First-principles data

formula  space group  system  expt.  method  remark  result
Sn3HfS3Se5  P3m1, #156  under biaxial strain of +2% in the (0001) plane  -  rev-vdW-DF2  -  volume 25 Å³ per atom
AuPdCo6In4  P3m1, #156  -  -  vdW-DF2  doubtful: it includes the strain energy of another functional's geometry  formation energy 0.3 eV per atom
TiAu6Pb  C2/m, #12  -  -  optB88-vdW  doubtful: it includes the strain energy of another functional's geometry  formation energy -0.1 eV per atom
TiW2O8  P-3m1  -  -  N12  doubtful: it includes the strain energy of another functional's geometry  formation energy -2.3 eV per atom
MgZn5S6  C222, #21  -  -  DFT (PBEsol)  -  volume 20 Å³ per atom
La2DyAg  I4/mmm, #139  -  -  PET-OMat-S (machine-learned potential)  -  lowest optical phonon at the zone centre (negative if imaginary) 53.58 cm⁻¹
Co2PtPd  Pmmm  -  -  PET-OMat-S (machine-learned potential)  without LO-TO splitting  highest zone-center phonon 213 cm⁻¹
CuCaAlSe3  Cm, #8  -  -  HSE06 hybrid DFT  -  mean distance from the Ca site to its 4 nearest neighbours 2.838 Å
Mg2CdZn2S5  I-4m2  -  -  WC  -  hole mass (harmonic mean over directions) 0.836 m_e; shear modulus (Hill average) 21.44 GPa; Young's modulus (Hill average) 58.41 GPa; elastic constant C11 106.7 GPa; elastic constant C12 41.93 GPa
Rh3Mg2In  P4/mmm, #123  constrained to the Rh3Zn2In lattice  -  SevenNet-0 (machine-learned potential)  -  bulk modulus 194 GPa
Mo2RhPt  Cmmm, #65  shear strain of +2.25% between the [100] and [010] directions  -  DFT-LDA  -  computed band gap 0.0 eV
C5H4F2OS2  C2/c  +1% biaxial strain in the (100) plane  -  r2SCAN+D3(BJ)  doubtful  hole mass (harmonic mean over directions) 3.682 m_e
Na3VSe4  Immm, #71  -  -  r2SCAN meta-GGA  -  computed smallest direct gap 1.199 eV
AuSb3O6  P2/m, #10  -  -  HSE06 hybrid DFT  -  computed band gap 1.2 eV
SrMgAl4  P6/mmm  -  -  DFT-LDA  -  volume 21 Å³ per atom
calcium hydride fluoride  P4/nmm, #129  -  -  DFT (PBEsol)  -  onset of strong absorption (10 per μm) 4.090 eV; reflectance at 589 nm 8.792 %; refractive index at 589 nm 1.843; extinction coefficient at 589 nm 0.000; refractive index at 193 nm 1.500; extinction coefficient at 193 nm 0.797
Sc4SnSe3  Cmmm  -  -  DFT (PBEsol)  -  bulk modulus 82 GPa
Mn4Fe2GaSn  Pmmm, #47  -  -  DFT-LDA  -  magnetic moment 1.4 μB per atom
rocksaline MgWN2  -  -  -  MACE-MPA-0 (machine-learned potential)  without LO-TO splitting  highest zone-center phonon 550 cm⁻¹
β-lead(II) oxide  Pbcm, #57  under biaxial strain of +3.6% in the (100) plane  unstrained PbO (Pbcm): volume = 19.22 Å³/atom (diffraction)  rev-vdW-DF2  -  volume 21 Å³ per atom
Au2CdGeTe4  I-42m, #121  -  -  HSE06 hybrid DFT  doubtful: it includes the strain energy of another functional's geometry  formation energy -0.2 eV per atom
ZrPtSe3Te  Cm, #8  -  -  rev-vdW-DF2  -  density of states within about 0.2 eV of the Fermi level 0.273 states/eV per atom
Sn7Si2C  R3m, #160  -  -  r2SCAN meta-GGA  -  volume 29 Å³ per atom
alpha-Sr2VO4  I4/mmm, #139  under biaxial strain of +1.5% in the (001) plane  unstrained Sr2VO4 (I4/mmm): volume = 13.22 Å³/atom (diffraction)  CHGNet 0.3.0 (machine-learned potential)  -  volume 14 Å³ per atom
ScAl3N4  R3m  -1.5% biaxial strain in the (11-20) plane  -  r2SCAN meta-GGA  -  hole mass (harmonic mean over directions) 1.062 m_e; energy relative to the unstrained cell 6.656 meV/atom; mean in-plane stress, positive in tension -6.083 GPa
FeCoB2  Amm2  +3% biaxial strain in the (100) plane, other dimensions held  -  DFT-LDA  -  magnetic moment 0.3 μB per atom
Sr2RhMnN  P4/mmm, #123  -  -  MACE-MPA-0 (machine-learned potential)  -  lowest optical phonon at the zone centre (negative if imaginary) 27.28 cm⁻¹
Si3C2Sn  P3m1  +0.75% biaxial strain in the (0001) plane  -  DFT (PBEsol)  -  density of states within about 0.4 eV of the Fermi level 0.133 states/eV per atom; energy relative to the unstrained cell 1.456 meV/atom; mean in-plane stress, positive in tension 2.014 GPa
Mo3Se2S2Te2  Cm  at 1.5 GPa  -  HSE06 hybrid DFT  -  computed band gap 1.0 eV
NiCoSi4  R-3m, #166  -  -  DFT (PBEsol)  -  formation energy -0.5 eV per atom
Ba2AsH  P4/nmm, #129  -  -  DFT (PBEsol)  -  lowest optical phonon at the zone centre (negative if imaginary) 36.29 cm⁻¹
Mg3WN4  C2/m, #12  under biaxial strain of -0.5% in the (001) plane  -  DFT (PBEsol)  -  electron effective mass 1.11 electron masses